Computed values

Q: What does HISS give for the (010) surface of Ba2BiSbO6 (space group C2/m) (12.0 Å film)?
A: The calculated smallest direct gap is 3.183 eV.

Task: estimate the DFT (r2SCAN) result for ordered Ga0.8Al0.2N (space group Imm2).
Answer: calculated largest spacing between adjacent energy levels near the Fermi level 2.580 eV and calculated E_LUMO − E_HOMO 2.580 eV
In the lab, Ga0.8Al0.2N (alloy, P63mc) shows a band gap of 3.81 eV (film, photoluminescence peak).

Task: estimate the r²SCAN+D4 result for a S atom occupying a Te lattice site (site 1 of 2) in ordered CdSe0.6Te0.4 (space group Cm) (1 of 6 replaced).
Answer: calculated largest spacing between adjacent energy levels near the Fermi level 0.604 eV and calculated E_LUMO − E_HOMO 0.604 eV
Experimentally, CdSe0.6Te0.4 (hexagonal, P63mc) has a band gap of 1.55 eV (film, optical absorption).

Task: estimate the DFT (PBEsol) result for a neutral missing Ti atom (next to 8 Rh and 6 Ti) in Ti3MnRh4 (space group P4/mmm) (32-atom host supercell) (remark: not the ground state).
Answer: mean density of states in a window of roughly ±0.4 eV centred on E_F 0.714 states/eV per atom, spin polarisation in the vicinity of the Fermi level -14.52 %, total magnetization of the cell 16.59 μB and maximum site-projected spin moment 3.670 μB

Task: estimate the HISS result for a sheet of SnBiSbTe4 (space group P2/m) (2 layers).
Answer: calculated E_g 0.91 eV

Task: estimate the r²SCAN+rVV10 result for Y8FeGa2 (space group C2/m).
Answer: atomic volume 26.0 Å3/atom

Task: estimate the hybrid DFT (HSE06) result for Co4PtAl5 (space group P4/mmm).
Answer: calculated E_g 0.00 eV

Task: estimate the DFT (r2SCAN) result for the (110) FeZn2 surface (space group I4/mmm) (film 7.3 angstroms in thickness).
Answer: average distance from each atom to its closest neighbor 2.548 Å, extent of the slab's atomic coordinates along the surface normal 5.622 Å and smallest interatomic separation 2.457 Å

Task: estimate the DFT (PBEsol) result for a neutral B interstitial in WMo2Ru5 (space group Fmm2) (32-atom cell).
Answer: mean density of states in a window of roughly ±0.4 eV centred on E_F 0.788 states/eV per atom

Task: estimate the DFT (r2SCAN) result for RuPdSi4 (space group R-3m).
Answer: unit-cell parameter a 4.028 Å and lattice parameter c 19.67 Å

Task: estimate the DFT (r2SCAN) result for four-layer hexagonal barium ruthenium trioxide.
Answer: E_f -2.06 eV/atom

Q: What does SevenNet-0 (machine-learned potential) give for NaAg2TlSe2 (space group P-3m1)?
A: The atomic volume is 25.7 Å3/atom.

Task: estimate the TASK result for an isolated sheet of tin(IV) selenide.
Answer: E_vac − E_VBM 6.47 eV

Task: estimate the DFT (r2SCAN) result for HfTaNb2C4 (space group R3m).
Answer: atomic volume 11.5 Å3/atom

Task: estimate the hybrid DFT (HSE06) result for a neutral N antisite on the C site in VW2CN2 (space group P-6m2) (24-atom host supercell).
Answer: mean density of states in a window of roughly ±0.4 eV centred on E_F 0.336 states/eV per atom

Task: estimate the v2-sregTM result for the (110) MgAuSb surface (space group F-43m) (film 13.7 angstroms in thickness).
Answer: mean density of states in a window of roughly ±0.2 eV centred on E_F 0.197 states/eV per atom